{"compound": "(NH4)3Si4H8Cl3", "space_group": "P2", "method": "r²SCAN", "ΔH_f [eV/atom]": -0.37}
{"compound": "tetragonal Cu2SrSb2", "space_group": "P4/nmm", "method": "r²SCAN", "width of the spectral range with hyperbolic behavior [eV]": 0.54, "chroma C*": 11, "CIELAB L*": 69, "colour coordinate a*": -3, "yellowness (b*)": -10, "lowest plasma energy ħω_p over all polarisations [eV]": 2.50}
{"compound": "tetragonal SnCdNa2Te4", "space_group": "I-42m", "method": "HSE06", "calculated minimum direct band gap [eV]": 1.16}
{"compound": "pyroxene-type GaBiO3", "method": "r²SCAN", "magnetic moment per atom [μB per atom]": 0.00}
{"compound": "tetragonal Cd2Pt2Sr", "space_group": "P4/mmm", "method": "r²SCAN", "average volume per atom [Å³/atom]": 22.6}
{"compound": "α-zirconium diiodide", "method": "r2SCAN+rVV10", "smallest eigenvalue of the κ_L tensor at 300 K (r2SCAN-BTE) [W/m-K]": 0.68, "r2SCAN BTE coherent share of κ_lat at 300 K [%]": 1, "r2SCAN+vdW average phonon linewidth-to-frequency ratio at 300 K [%]": 1.1, "lattice thermal conductivity anisotropy κ_max/κ_min at 300 K (dispersion-corrected r2SCAN)": 11.5, "r2SCAN BTE mean free path Λ_50 at 50% thermal conductivity accumulation at 300 K [nm]": 46.9, "Tr(κ_L)/3 of the isotopically pure material at 300 K (BTE, r2SCAN functional) [W/m-K]": 4.65}
{"compound": "Hf7O10F8", "space_group": "P2/m", "method": "HSE06", "magnetic moment per atom [μB per atom]": 0.00}
{"compound": "rhombohedral LaGe3", "space_group": "R-3m", "method": "PBEsol", "ΔH_f [eV/atom]": -0.56}
{"compound": "tetragonal MgK2F4", "space_group": "I4/mmm", "method": "optB86b-vdW", "average volume per atom [Å³/atom]": 14.9}
{"compound": "rhombohedral MoCd2MgO6", "space_group": "R3", "method": "r²SCAN", "ΔH_f [eV/atom]": -1.96}
{"compound": "monoclinic niobium tetrabromide", "space_group": "C2/m", "method": "r2SCAN+D4", "average volume per atom [Å³/atom]": 29.6, "measured": "volume 28.93 Å³/atom (298 K, diffraction)"}
{"compound": "RbKZnPb", "space_group": "P21/m", "system": "carriers: electrons", "method": "a model fitted to full electron-phonon transport (PBEsol, on bands fitted to HSE06's, with spin-orbit coupling)", "highest direction-averaged electron power factor (PF), modelled by a fit to full matrix elements [μW/(cm K²)]": 8.3}
{"compound": "Ba2CdWO6", "space_group": "C2/m", "method": "a calculation of effective masses (r2SCAN on HSE06's structure, without spin-orbit coupling)", "smallest principal effective mass of holes [m0]": 0.90, "highest hole effective mass in any crystal direction [m0]": 1.05, "splitting between the top two valence bands at the VBM [eV]": 0.31, "minimum interband spacing to the next-higher band over near-edge electron states [eV]": 0.40, "smallest energy separation to the next band among states near the valence band maximum [eV]": 0.00}
{"compound": "trigonal Al5CuZr3", "space_group": "P-3m1", "method": "r²SCAN", "calculated density [g/cm^3]": 5.09, "ΔE vs. competing phases [meV atom⁻¹]": -10, "cohesive energy per atom [eV/atom]": 4.92, "electronic density of states at the Fermi level N(E_F) [per eV per atom]": 0.51}
{"compound": "SiO2", "space_group": "Pna21", "method": "r2SCAN+rVV10", "calculated density [g/cm^3]": 2.08, "ΔE vs. competing phases [meV atom⁻¹]": 37, "cohesive energy per atom [eV/atom]": 6.52, "measured": "SiO2 (hexagonal quartz-like): density 2.65 g/cm³; SiO2 (α): cohesive energy 1851 kJ/mol (0 K, from formation enthalpies)"}
{"compound": "orthorhombic AgAsS2", "space_group": "Cmc21", "method": "r2SCAN+rVV10", "magnetic moment per atom [μB per atom]": 0.00}
{"compound": "cubic SrBa", "space_group": "Pm-3m", "method": "PBEsol", "logarithmic average phonon frequency ω_log [meV]": 4.8, "twice the first moment of the Eliashberg function α²F(ω) [meV²]": 7}
{"compound": "orthorhombic rhodium vanadate", "space_group": "Cmcm", "method": "r²SCAN", "ΔH_f [eV/atom]": -1.86}
{"compound": "cubic Pd3MgH", "space_group": "Pm-3m", "method": "r²SCAN", "maximum zone-center phonon frequency without the nonanalytic correction [1/cm]": 421, "min. optical phonon freq. [1/cm]": 119, "ν(H) with the other atoms fixed [1/cm]": 411}
{"compound": "hexagonal PbNaF3", "space_group": "P63", "method": "r²SCAN", "ε_∞": 2.59, "minimum optical phonon frequency at q = 0 [1/cm]": 76, "highest Γ-point phonon frequency including LO–TO splitting [1/cm]": 423, "average polar-mode frequency ⟨ω⟩ [1/cm]": 120}
{"compound": "AcScSe2S", "space_group": "Cmcm", "method": "r²SCAN", "magnetic moment per atom [μB per atom]": 0.00}
{"compound": "monoclinic lithium tetrafluoroaluminate", "space_group": "P21/c", "method": "r2SCAN+rVV10", "magnetic moment per atom [μB per atom]": 0.00}
{"compound": "cubic cesium sulfide", "space_group": "Fm-3m", "method": "HSE06", "calculated energy gap [eV]": 2.86}
{"compound": "Y2CoGa8", "space_group": "P4/mmm", "method": "r2SCAN, from the Fermi surface", "average plasma frequency [eV]": 5.04}
{"compound": "tetragonal Ga3Ca5", "space_group": "I4/mcm", "method": "r²SCAN", "ΔH_f [eV/atom]": -0.43}
{"compound": "tetragonal In5IrLa", "space_group": "P4/mmm", "method": "r²SCAN", "calculated density [g/cm^3]": 8.87, "ΔE vs. competing phases [meV atom⁻¹]": -28, "cohesive energy per atom [eV/atom]": 3.83, "electronic density of states at the Fermi level N(E_F) [per eV per atom]": 0.33}
{"compound": "orthorhombic iron(II) oxide", "space_group": "Immm", "method": "r2SCAN+U", "average volume per atom [Å³/atom]": 10.2, "measured": "FeO (R-3m): volume 10.07 Å³/atom (8 K, diffraction)"}
{"compound": "tetragonal Pb2Pd2Ba", "space_group": "P4/nmm", "method": "PBEsol", "calculated density [g/cm^3]": 10.00, "electronic density of states at the Fermi level N(E_F) [per eV per atom]": 0.63}
{"compound": "cotunnite-type barium bromide chloride", "method": "r2SCAN+D3", "average volume per atom [Å³/atom]": 31.0}
{"compound": "monoclinic VTaH2", "space_group": "P2/m", "method": "r²SCAN", "calculated density [g/cm^3]": 10.67, "ΔE vs. competing phases [meV atom⁻¹]": 53, "cohesive energy per atom [eV/atom]": 4.53, "electronic density of states at the Fermi level N(E_F) [per eV per atom]": 0.28}
{"compound": "LiMgCuBe3", "space_group": "R3m", "method": "r²SCAN", "electrical resistivity due to phonon scattering at 300 K in the direction of highest conductivity, calculated with r²SCAN [μΩ cm]": 7.46, "r2SCAN electrical resistivity anisotropy ratio (max/min)": 1.14, "Ziman resistivity ρ_e-ph at T = 77 K (r²SCAN) [μΩ cm]": 0.42, "temperature coefficient of the phonon-limited resistivity at 300 K [% per K]": 0.48, "Drude relaxation time at 300 K (r2SCAN) [fs]": 17.9, "plasma energy ħω_p (r2SCAN) [eV]": 5.80}
{"compound": "tetragonal In2ZnZr", "space_group": "P4/mmm", "system": "element: Zr", "method": "PBEsol, harmonic", "Zr RMS thermal displacement per Cartesian direction at 298 K from PBEsol [angstrom]": 0.072}